First-principles data

r2SCAN predicts that Sc₃C₂F [P3̄m1] (remark: without LO-TO splitting) has a highest zone-center phonon frequency of 654 cm-1.
r2SCAN predicts that Pt₂NiCu₉ [P4/mmm] (-3% equibiaxial strain in (110)) has a volume of 11.8 Å³/atom.
WC gives chalcopyrite ZnGeAs₂ [I4̄2d] (in the ZnSiAs₂ lattice) a calculated band gap of 0.38 eV. Experimentally, unstrained ZnGeAs2 (I-42d) has a band gap of 1.15 eV.
PBE+rVV10L predicts that hexagonal CdTe has a shear modulus (Hill average) of 12.09 GPa, a Young's modulus (Hill average) of 32.78 GPa, an elastic constant C11 of 54.64 GPa, an elastic constant C12 of 31.86 GPa and an elastic constant C13 of 25.65 GPa. When CdTe (F-43m) is measured, the shear modulus is 14.2 GPa and the Young's modulus is 38.1 GPa (literature aggregate value).
HSE06 predicts that a nanosheet of MoTe₂ (biaxially strained in plane by -1.2%) has an electron affinity of 3.50 eV.
PBE gives GaAlO₃ [R3] (+0.75% equibiaxial strain in (0001)) a mean electron effective mass of 0.31 m_e.
r2SCAN gives GeSi₃O₈ [C2/m] a transverse speed of sound in a polycrystal of 6.487 km/s and an elastic Debye temperature of 1062 K.
PBEsol gives Pb₃Tl₂O₅F₂ [I4/mmm] (in the Pb₃In₂O₅F₂ lattice) (remark: doubtful) a mean electron effective mass of 0.35 m_e.
PBE+U predicts that Na₄Eu₂SnAs₄ [Cc] has a lattice constant a of 9.834 Å, a lattice constant b of 17.02 Å, a lattice constant c of 7.511 Å and a β of the conventional cell of 91.80 °.
LDA predicts that PbSnCSe [R3m] has a volume of 24.9 Å³/atom.
vdW-DF-C09 gives CaFeCO₂ [P4/mmm] a formation energy of -1.06 eV/atom.
PET-OMAD-S (machine-learned potential) predicts that HfNb₂Si₆ [C222] (remark: without LO-TO splitting) has a highest zone-center phonon frequency of 372 cm-1.
MEAM (force field) predicts that MnFe₂Ni₃ [P2/m] (+3% equibiaxial strain in (001)) has a volume of 12.0 Å³/atom.
PBEsol gives Co₃Si [P6₃/mmc] (ferromagnetically ordered) a volume of 10.3 Å³/atom.
PBEsol predicts that FeNiO₂ [P4/mmm] has a net magnetic moment of 1.39 μB/atom.
PBE predicts that cubic BaZrO3 [Pm-3m] (started as P4mm) has a bulk modulus of 149 GPa.
MACE-MPA-0 (machine-learned potential) predicts that Sr₃Zr₂SnO₉ [P4/mmm] has an elastic constant C44 of 71.69 GPa, a Poisson's ratio (Hill average) of 0.257, a longitudinal speed of sound in a polycrystal of 6.962 km/s, a transverse speed of sound in a polycrystal of 3.980 km/s and an elastic Debye temperature of 540.1 K.
rSCAN gives HfZrAs4 [Pmn21] (-3% biaxial strain in the (100) plane) a density of states within about 0.4 eV of the Fermi level of 0.149 states/eV per atom.
r2SCAN gives Pt₄GeSi₃ [R3] (in the Ni₄GeSi₃ lattice) a calculated band gap of 0.00 eV.
SevenNet-0 (machine-learned potential) gives Ge₄Te₃Se [Pm3̄m] a bulk modulus of 62 GPa.
MACE-MPA-0+D3(BJ) (machine-learned potential) gives Y₄As₂S₃ [P6̄m2] a formation energy of -1.63 eV/atom.
PW91 predicts that a nanosheet of VSnSe₄ (biaxially strained in plane by +0.75%) has a work function of 5.72 eV.
PBEsol gives Cs₃Sb [Fm3̄m] (P = 2 GPa) a lattice constant a of 8.676 Å, a density of 5.293 g/cm³ and a mean distance to the nearest neighbour of 3.757 Å. In the lab, Cs3Sb (Fm-3m) at ambient pressure shows a = 9.128 Å (powder). In the lab, Cs3Sb (cubic, Fm-3m) at ambient pressure shows a density of 4.4 g/cm³.
HSEsol predicts that a nanosheet of HfSSe (remark: doubtful) has an ionization energy of 6.33 eV.